Mg2CdZnO4 (space group P3m1), (11-20) surface, 8.4 Å film by DFT-PBE → E_vac − E_CBM 4.10 eV
InAlN2(100) slab (space group Pmn2_1), d_slab = 8.2 Å by HSE06@PBE → calculated band gap 2.27 eV [measured: Al0.5In0.5N (alloy, wurtzite, P63mc): optical gap 2.56 eV (film, sputtered on sapphire, degenerate n-type 10^20-10^21 cm-3, Burstein-Moss shifted)]
3R-MoS2 (space group R3m), sheet, 1 layer by DFT (LDA) → ionization potential 6.03 eV [measured: MoS2 (2H monolayer, P63/mmc): ionisation energy 6.02 eV (monolayer, UPS)]
Hf4Al2CN(11-20) slab (space group P-3m1), d_slab = 4.8 Å by DFT-PBE (remark: doubtful: it includes the strain energy of another functional's geometry) → γ_surf 2.19 J/m^2
Ge7Si (space group Amm2), antimony substitutional on silicon (Sb_{Si}), 1/4 substitution by DFT-PBEsol (remark: doubtful) → substitution energy E_sub 0.66 eV
InAl6P5As2 (space group Imm2), neutral aluminum monovacancy (V_{Al}) (site 2 of 6), supercell of 28 atoms by DFT-PBEsol (remark: doubtful) → total spin magnetic moment of the cell 0.130 μB, largest on-site spin moment 0.024 μB
HfSnS2Se2 (space group P2/m), sheet, 1 layer by DFT (LDA) (remark: doubtful: it includes the strain energy of another functional's geometry) → formation enthalpy -0.84 eV per atom
CuPt-ordered GaAlAs2 (space group R3m), (11-20) surface, 12.2 Å film by DFT (r2SCAN) → avg. NN distance r_NN 2.437 Å, height difference between the highest and lowest nuclei in the film 10.50 Å, shortest interatomic distance 2.419 Å
TiInO3 (space group R3c) by AM05 (remark: doubtful: it includes the strain energy of another functional's geometry) → mixing energy relative to In2O3 and Ti2O3 in the R-3c structure 89.21 meV atom⁻¹
InGaAlP3(010) slab (space group Cm), d_slab = 4.0 Å by PBE0@PBE → calculated lowest direct bandgap 3.588 eV
YScInN3 (space group Imm2) by DFT-PBEsol → formation enthalpy -1.23 eV per atom
LaY3Al4O12 (space group Im-3m) by DFT-PBEsol → effective mass of electrons 0.47 m_0
In4PAs2Sb (space group Pmm2), neutral antimony monovacancy (V_{Sb}), supercell of 32 atoms by PBEsol+D3(BJ) → largest on-site spin moment 0.048 μB
TiSiO4 (space group Cmmm), (100) surface, 15.7 Å film by PET-OMat-S (machine-learned potential) → γ_surf 0.67 J/m^2
GaAl5As6 (space group Pmm2) by GW (G0W0@PBE) → calculated band gap 1.97 eV
W2S3Se (space group Cm), two-dimensional structure, number of layers: 3 by hybrid DFT (HSE06) (remark: doubtful) → ionization potential 4.81 eV